First-principles data

When the (0001) face of rhombohedral LiLa₂VO₆ (space group R3̄, rhombohedral) (alternative slab cut) is calculated with r2SCAN (remark: may be polar), the γ_surf is 1.04 J m-2.

We ran VASP (PBEsol with hybrid band edges) on a crystal of GaAs with magnesium doping of 10^15.4 per cm³, thermally annealed at 450 °C following 625 °C growth at anion share 0.5 under hydrogen at 10^−1 bar (remark: in holes, at the solubility limit) and found that its log10 of the doping limit per cubic centimeter is 17.97.

When fourfold-coordinated vacancy adjacent to Nb and Sr in HfO₂ at Δμ(O) = −4 eV is calculated with VASP (PBEsol, Makov-Payne), the trap depth Et for the first electron is 1.60 eV, the structural relaxation energy associated with the first electron is 0.961 eV and the effective correlation energy U is 0.502 eV.

When Ca3La8N9H2 (space group R3m) is calculated with r²SCAN+rVV10, the net spin moment is 0.02 μ_B/atom.

When Si: the Si(001) surface with 2 Br and 2 Si added, structure 285ce1 is calculated with our DFT code (PBEsol), the energy relative to the initial configuration is -0.03 eV.

We ran r2SCAN on Ru2B3 (space group P63/mmc) and found that its heat of formation is -0.36 eV per atom.

We ran VASP (PBEsol with hybrid band edges) on Zn-doped CuGaS₂ (10^15 cm⁻³) grown at 920 °C with an anion share of 1 and a Cu share of 1 and found that its log10 of the free hole concentration p in cm⁻³ is 18.03, its log₁₀(compensating charge density/cm⁻³) is 19.46 and its supersaturation in energy terms is -1.57 eV.

When a H interstitial defect (Hᵢ) in rhombohedral BAs (space group R3m, rhombohedral) is calculated with r²SCAN, against HSE06's band edges, the donor ionisation energy (EC − ED) is 1.36 eV, the acceptor level of interstitial hydrogen above the valence-band maximum is 0.49 eV and the depth of the deepest CTL from the closest band edge is 0.49 eV.

When LaPd (space group I41/amd) is calculated with r2SCAN, the net spin moment is 0.00 μ_B/atom.

We ran r2SCAN on orthorhombic ScTcSi (space group Pnma, orthorhombic) and found that its mean atomic volume is 16.0 A^3/atom.

We ran r²SCAN+rVV10 on the (211) surface of Ba2PdAg (space group Fm-3m) and found that its γ_surf is 0.62 J m-2.

We ran vdW-DF3-opt2 on orthorhombic TiP₂S₆ (space group Fdd2, orthorhombic) and found that its mean atomic volume is 24.4 A^3/atom. Experiment gives TiP2S6 (Fdd2) a volume of 24.13 Å³/atom (diffraction).

When tetragonal Ca₂Sb (space group I4/mmm, tetragonal) is calculated with PBE, the heat of formation is -0.89 eV per atom.

We ran our DFT code (PBE, 216 sites) on the NV defect in diamond (charge state −1, back Ge) with strain components (−1.4, +0.6, −1) in percent and found that its spin-Hamiltonian parameter D is 2169 MHz, its a_iso(¹³C) at C1 is 167 MHz and its electron–nuclear dipolar coupling b for the ¹³C nucleus at C1 is 25.8 MHz.

We ran r²SCAN+rVV10 on orthorhombic AlOBr (space group Pmmn, orthorhombic) and found that its mean atomic volume is 16.4 A^3/atom.

We ran r2SCAN on rhombohedral LuSc₃N₄ (space group R3̄m, rhombohedral) and found that its net spin moment is 0.00 μ_B/atom.

When germanium-doped GaAs with a dopant concentration of 2.2×10¹³ cm⁻³ under an applied strain of +0.6% is calculated with VASP (PBEsol) (remark: the next with an even envelope), the energy gap to the next level is 15.7 meV.

When monoclinic In₄Si₃O₈ (space group C2, monoclinic) is calculated with r2SCAN, the net spin moment is 0.00 μ_B/atom.

We ran r²SCAN+rVV10 on trigonal Cs₂ThI₆ (space group P3̄m1, trigonal) and found that its net spin moment is 0.00 μ_B/atom.

When the cation-first AlInAs₂/AlIn₃As₄ heterojunction with Ge–Ge pairs at +0.25% substrate strain is calculated with our DFT code (LDA) (remark: positive if it keeps its carrier in the second material), the VBM offset is 0.303 eV and the conduction band offset (CBO) is -0.0194 eV.

When rhombohedral Ba₂AsI (space group R3̄m, rhombohedral) is calculated with r2SCAN, the net spin moment is 0.00 μ_B/atom.

When the (110) face of CsCl-type HfRu is calculated with PET-MAD, on a structure that it relaxed and DFT didn't, the nitrogen adatom adsorption energy Ead predicted by an ML potential on its own relaxed structure is -1.37 eV.

We ran HSE06 on Th2N2Te (space group I4/mmm) and found that its calculated smallest direct gap is 2.40 eV, its crystallographic density Dx is 9.38 g/cm3 and its E_compound − E_competing phases is -368 meV atom⁻¹. In experiments on Th2N2Te (I4/mmm), the density is 9.44 g/cm³ ((Na0.25Bi0.75)2O2Cl type, X-ray density).

We ran r2SCAN on tetragonal RaRh₄Ge₃ (space group P4/mmm, tetragonal) and found that its calculated bandgap is 0.00 eV.

We ran r2SCAN on interstitial H in ScFe4Al8 (space group I4/mmm) and found that its binding energy of a single interstitial H atom is -0.14 eV, its relaxation volume of one H interstitial is 1.3 Å^3 and its ΔM_tot of the cell on adding one H atom is -0.70 Bohr magnetons.

When Sr3YGaO6 (space group R-3c) is calculated with r2SCAN, the heat of formation is -3.01 eV per atom.

When silicon containing 10^19.3 gallium atoms per cm³ and grown at 1200 °C is calculated with HSE (25% exact exchange in Si, 33% in Ge) defect energies in mass action, the log10 of the free hole concentration p in cm⁻³ is 19.30, the log₁₀ of the solute saturation concentration in cm⁻³ is 20.06 and the supersaturation in energy terms is -0.383 eV.

When H/Si₁Ge₂Si₁/CH3 under 1% tensile strain with an electron density of 1.9×10¹³ cm⁻² is calculated with VASP (PBE, rigid bands), the Stark shift of the band gap is -17 meV, the gate bias (VG) is 2.59 V and the SiO₂-equivalent thickness of the total gate capacitance is 1.76 nm.

When wurtzite BeTe (space group P6₃mc, hexagonal) is calculated with HSE06, the calculated smallest direct gap is 3.55 eV, the crystallographic density Dx is 5.08 g/cm3 and the E_compound − E_competing phases is 6 meV atom⁻¹. When BeTe (F-43m) is measured, the smallest direct gap is 4.1 eV (298 K) and the density is 5.09 g/cm³.

When Cu2Al (space group I4/mmm) is calculated with r2SCAN, the heat of formation is -0.22 eV per atom. Experimentally, Cu2Al (γ) has a formation enthalpy of -68.9 kJ/mol.

We ran r2SCAN on orthorhombic KCl₃ (space group Pnnm, orthorhombic) and found that its electronic dielectric permittivity εel (r2SCAN meta-GGA) is 3.01.

We ran HSE06 on cubic Sm₂Hf₂O₇ (space group Fd3̄m, cubic) (remark: 4f levels left out) and found that its calculated smallest direct gap is 5.22 eV.